1. BaPtSn2 (Cmcm), (010) surface: r2SCAN meta-GGA work function 1.99 eV
2. Ni₅Be₆(123) (Immm), nonmagnetic calculation: r2SCAN meta-GGA work function 5.00 eV
3. MgTiOsIr(210) (F4̄3m): r2SCAN meta-GGA work function 4.26 eV
4. rock-salt TiC(100) (Fm3̄m): r2SCAN meta-GGA work function 4.61 eV [experiment: work function 4.1 eV (rocksalt, (100) face)]
5. Pd₂AuIn(111) (P4/mmm): r2SCAN meta-GGA work function 4.74 eV
6. Mg₃Pd₁₃Si₂(115) (P4/mmm): r2SCAN meta-GGA work function 4.71 eV
7. Y3Hg2Ga4Ge2 (P-3m1), (0001) surface: r2SCAN meta-GGA work function 4.27 eV
8. ScTiNiSi₂(121) (Pmmn), nonmagnetic calculation: r2SCAN meta-GGA work function 4.06 eV